- Mn2Fe7Pt3Si8 (space group Pmmm, no. 47): PBE largest atom-resolved magnetic moment 3.58 Bohr magnetons, μ_0M 0.00 T, magnitude of the spin polarization at the Fermi level 0.0 %, magnetic energy difference ΔE = E_other − E_FM (lowest-energy other order) -348 meV per magnetic atom
- TlBI4 (space group I-4, no. 82): r2SCAN enthalpy of formation -0.3 eV/atom
- Ba3Tm2O6 (space group Cmcm): HSE06 (remark: 4f moments left out) magnetic moment per atom 0.0 μB/atom
- 2H-PbI2 (space group P-3m1, no. 164): optB86b-vdW atomic volume 42 A^3/atom [experiment: volume 41.79 Å³/atom (diffraction)]
- Cr2O3F (space group Cc, no. 9): r²SCAN+U calculated bandgap energy 0.0 eV
- Sr2MnHfO6 (space group I4/m, no. 87): r²SCAN+U ρ 6.83 g/cm³, decomposition energy (negative if stable) -2 meV per atom
- PbInO2Cl (space group P4mm, no. 99): r²SCAN+rVV10 magnetic moment per atom 0.0 μB/atom
- K2(BH4)H (space group R3m, no. 160): PBE enthalpy of formation -0.3 eV/atom